First-principles data

When Na₅SbO₅ in C2/c is calculated with r2SCAN meta-GGA, the bulk modulus is 51 GPa.
When HfZrO₄ (hafnium zirconium oxide) in P2₁/c is calculated with r2SCAN meta-GGA, the density is 8.27 g/cm³, the energy above competing phases is 15 meV/atom and the cohesive energy is 7.66 eV/atom.
When Zr₅TiMo₁₂O₄₇Se in P1 is calculated with r2SCAN+rVV10, the calculated band gap is 1.84 eV.
When W₂C (tungsten carbide) in P4/nmm is calculated with vdW-DF-cx, the volume is 12.1 Å³/atom.
When HoPdSb (holmium palladium antimonide) in P6₃mc is calculated with r2SCAN meta-GGA, the shear modulus is 45 GPa and the Young's modulus is 117 GPa.
We ran r2SCAN meta-GGA on the Pa₃GeSe₂ (001) surface in Immm and found that its adsorption energy of whole H2 in r2SCAN is -0.27 eV.
We ran HSE06 hybrid DFT on RhTaO₄ (rhodium tantalum oxide) in Cmmm and found that its calculated least direct gap is 1.21 eV and its calculated band gap with spin-orbit coupling is 1.27 eV.
When the TiTaCN (101̄0) surface in P6₃mc is calculated with r2SCAN meta-GGA, the work function is 3.78 eV.
When the Cu3Au-type HfPt₃ (221) surface is calculated with r2SCAN meta-GGA, the work function is 4.62 eV.
We ran r2SCAN meta-GGA on the TiSi₃₉C₄₀ (010) surface in Pm and found that its adsorption energy of whole CH4 in r2SCAN is -0.09 eV.
We ran r2SCAN meta-GGA on Ag₈Ir₈O₂₇ (silver iridium oxide) in Pm and found that its formation energy is -0.59 eV/atom.
When Heusler ScPd2In in Fm-3m is calculated with r2SCAN meta-GGA, the bulk modulus is 133 GPa.
We ran the study of a defect (r2SCAN+rVV10, against HSE06's band edges) on the H interstitial in In₂Se₃ (indium selenide) in R3m and found that its defect's formation energy in mid-gap, under the growth that favours it is 0.68 eV.
When Mn₄GeSe₈ in F4̄3m is calculated with r2SCAN meta-GGA, the bulk modulus is 46 GPa.
When Nb₄CrSi₃ (niobium chromium silicide) in I4/mcm is calculated with r2SCAN meta-GGA, the volume is 15.3 Å³/atom.
We ran the study of adsorption in HSE06+D4 (starting from r2SCAN's structures) on the intermetallic Mg₁₂Zn₇Al₂ (001) surface in Cmmm and found that its adsorption energy of OH by HSE06+D4 is -1.39 eV.
When Sr₇Sn₂₃Sb₂O₃₂ in P1 is calculated with HSE06 hybrid DFT, the magnetic moment is 0.00 μB/atom.
When Ni substituting for Cu in CaYCuHgO₄ in P2/m is calculated with the study of a defect (r2SCAN, along one configuration coordinate), the room-temperature width of the acceptor's emission band is 0.50 eV and the defect's Huang-Rhys factor is 10.3.
When Cu2IBr in I-42d is calculated with r2SCAN+rVV10, the formation energy is -0.23 eV/atom.
We ran r2SCAN meta-GGA on the rocksalt ZrP (100) surface and found that its work function is 3.73 eV.
When KBa₇Sr₇Gd(O₂)₁₆ in P1 is calculated with r2SCAN meta-GGA, the density is 5.06 g/cm³.
When the (310) face of Zn₃BeTe₄ (zinc beryllium telluride) in P4̄3m is calculated with r2SCAN+rVV10 (remark: perhaps lowered by a distortion), the surface energy is 0.62 J/m2.
We ran HSE06 hybrid DFT on K₃LiMg₄Te₄Cl₄ in P4̄3m and found that its calculated band gap is 3.96 eV.
When CaAl₄SiN₆ in P2₁ is calculated with r2SCAN meta-GGA, the bulk modulus is 190 GPa.
We ran r2SCAN meta-GGA on the (112̄3) face of LaNi₄B (lanthanum nickel boride) in P6/mmm (non-spin-polarized) and found that its surface energy is 1.75 J/m2.
Measurements on BiAsO4 (P21/c) find a volume of 13.35 Å³/atom (diffraction). When BiAsO₄ in P2₁/m is calculated with r2SCAN meta-GGA, the volume is 14.9 Å³/atom.
Experimentally, Nb2O5 (phase not stated) has a band gap of 3.4 eV (approximate). When R-Nb2O5 in C2/m is calculated with HSE06 hybrid DFT, the calculated band gap is 3.86 eV.
We ran r2SCAN meta-GGA on MgRh2Ga in P4/mmm and found that its magnetic moment is 0.00 μB/atom.
When In in I4/mmm is calculated with r2SCAN meta-GGA, the formation energy is 0.00 eV/atom.
When Cu₇Se₄ (copper selenide) in C2/m is calculated with HSE06 hybrid DFT, the calculated band gap is 0.00 eV.
We ran rev-vdW-DF2 on GeS₂ in P4₂/nmc and found that its magnetic moment is 0.00 μB/atom.
When B₂AsP in P3m1 is calculated with r2SCAN meta-GGA, the volume is 12.7 Å³/atom.